DFT results

With r2SCAN, we obtain for the (130) surface plane of Mg2ZnO3 in No. 71 an ionization potential (IP) of 5.03 eV.
With r2SCAN, we obtain for the (10-14) surface plane of calcite-type GaBO3 an ionization potential (IP) of 7.77 eV.
With r2SCAN, we obtain for the (0001) surface of SrGa2As2O7 in R32 an ionization potential (IP) of 4.45 eV.
Calculations on the (01-12) surface plane of Ca3Lu4O9 in No. 155 with r2SCAN yield an ionization potential (IP) of 4.66 eV.
Calculations on the (100) surface of FeSbTe in P21/c (no spin) with r2SCAN yield an ionization potential (IP) of 4.89 eV.
As measured, CaZn2P2 (P-3m1) has an ionisation energy of 5 eV (powder, photoelectron yield spectroscopy). Calculations on the (10-11) surface plane of CaZn2P2 in No. 164 with r2SCAN yield an ionization potential (IP) of 4.01 eV.
Calculations on the (201) surface plane of Ni2GaO2(BO3) in No. 55 with r2SCAN+U yield an ionization potential (IP) of 5.66 eV.
Calculations on the (01-12) surface of AgHf2(PO4)3 in R-3c with r2SCAN yield an ionization potential (IP) of 7.09 eV.
Calculations on the (11-1) surface plane of NiTeO4 in No. 14 with r2SCAN yield an ionization potential (IP) of 7.15 eV.
Calculations on the (110) surface plane of MgGa2GeO6 in No. 14 with r2SCAN yield an ionization potential (IP) of 7.44 eV.
Calculations on the (001) surface plane of Ca2Ga2Se2S3 in No. 61 with r2SCAN yield an ionization potential (IP) of 5.38 eV.
With r2SCAN+rVV10, we obtain for the (011) surface plane of BaSnS3 in No. 62 an ionization potential (IP) of 5.63 eV.